DFT results

DFT-LDA predicts that a sheet of 2H-TaS2 (space group P63/mmc) (5 layers) has a mean density of states in a window of roughly ±0.2 eV centred on EF of 0.757 states/eV per atom. DFT-LDA predicts that an ordered Sn₀.₅Ge₀.₂₅Si₀.₂₅(112̄0) slab (space group R3m) (8.4 Å slab, dangling bonds saturated with H) has an excess energy per unit surface area vs. the bulk and free H₂ molecules of 0.105 J m⁻². PET-OMAD-S (machine-learned potential) gives a PbGe(112̄0) slab (space group P3m1) (7.8 Å thick) a surface energy per unit area of 0.41 J m⁻². DFT (PBE) predicts that the (100) surface of TiVO4 (space group I-4m2) (5.7 Å film) has a nearest-neighbor distance averaged over all atoms of 1.844 Å, an extent of the slab's atomic coordinates along the surface normal of 4.547 Å and a closest atom–atom distance of 1.744 Å. DFT (PBEsol) predicts that the (11-20) surface of MgZnO2 (space group P-6m2) (5.2 Å film) has a surface energy per unit area of 1.18 J m⁻². DFT (PBEsol) predicts that a BaS(112̄0) slab (space group P6₃/mmc) (8.7 Å thick) has an E_vac − E_VBM of 4.12 eV. Experiment gives BaS (cubic, Fm-3m) an ionisation energy of 4.9 eV (298 K, photoelectric threshold). DFT (PBEsol) predicts that LiSrAl₂InP₄ (space group P4̄2m) has a formation energy per atom of -0.50 eV per atom. r2SCAN meta-GGA predicts that a 2D sheet of ordered AlTa₀.₅Nb₀.₅Te₄ has a mean density of states in a window of roughly ±0.4 eV centred on EF of 0.322 states/eV per atom. RPBE predicts that the (110) surface of zinc-blende CdTe (space group F-43m) (9.3 Å film) (remark: doubtful: it includes the strain energy of another functional's geometry) has a surface energy per unit area of 0.12 J m⁻². RPBE gives a slab model of the (110) surface of CoFe (film thickness ~8 Å) a net magnetic moment μ of 2.24 μB/atom. DFT (PBEsol) gives the (100) surface of orthorhombic PtSi (space group Pnma) (11.2 Å film) a mean density of states in a window of roughly ±0.2 eV centred on EF of 0.270 states/eV per atom. DFT (PBEsol) predicts that a neutral lithium vacancy (VLi) in ferroelectric LiNbO₃ (40-atom host supercell) has a cell spin magnetic moment of 0.998 μB and a maximum spin magnetic moment on a single atom of 0.091 μB. DFT (PBEsol) predicts that the (010) surface of orthorhombic CsPbBr3 (space group Pnma) (6.8 Å film) has an E_vac − E_VBM of 5.86 eV. In the lab, CsPbBr3 (Pnma) shows an ionisation energy of 5.91 eV (film, UPS). RPBE predicts that the (010) surface of ZrTiNiSi3 (space group Amm2) (5.6 Å film) (remark: doubtful: it includes the strain energy of another functional's geometry) has a surface energy per unit area of 1.73 J m⁻². LAK predicts that a neutral zirconium antisite on the hafnium site (ZrHf) in Hf₂ZrGeO₈ (space group P2/m) (24-atom host supercell) has a theoretical largest eigenvalue gap in the neighborhood of the Fermi level of 3.424 eV and a theoretical HOMO-LUMO gap of 3.424 eV. DFT (PBE) gives a neutral nitrogen vacancy (VN) (site 2 of 8) in ordered Ge₁.₅Si₁.₅N₄ (space group Pm) (28-atom host supercell) a maximum spin magnetic moment on a single atom of 0.133 μB. rev-vdW-DF2 gives a (110) film of TaNbTc2 (about 9 Å thick, with Zr for the outermost Ta) a mean density of states in a window of roughly ±0.2 eV centred on EF of 0.948 states/eV per atom. DFT (PBEsol) gives Ni₂Si (space group Fmmm) a mean atomic volume of 10.6 A^3/atom. In the lab, Ni2Si (P63/mmc) shows a volume of 10.51 Å³/atom (diffraction). PET-OMat-S (machine-learned potential) predicts that a cadmium dopant on an indium site (CdIn) in KInTe₂ (space group I4/mcm) (substitution level 1/8) has an energy of substitution of 0.43 eV. DFT (PBE) predicts that a neutral native hydrogen interstitial (Hᵢ) in LuSH (space group P4/nmm) (24-atom simulation cell, with respect to the elemental phases) (remark: doubtful: the cell, or its vacuum, may be too small for this result) has a formation energy E_f of 2.00 eV. rev-vdW-DF2 gives a 2D sheet of MoReS₂Se₂ (space group Cm) (layer number N = 1) (remark: doubtful) a WF of 4.22 eV. SevenNet-0 (machine-learned potential) gives a neutral H interstitial in MoSiC2 (space group P63mc) (32-atom cell, from the pure elements) a formation energy E_f of 0.41 eV. DFT (PBE) predicts that a HfVGe(001) slab (space group I4/mmm) (14.4 Å thick) has a WF of 3.16 eV. RPBE gives a 2D sheet of TaRhTe₄ (remark: doubtful: it includes the strain energy of another functional's geometry) a formation energy per atom of -0.43 eV per atom.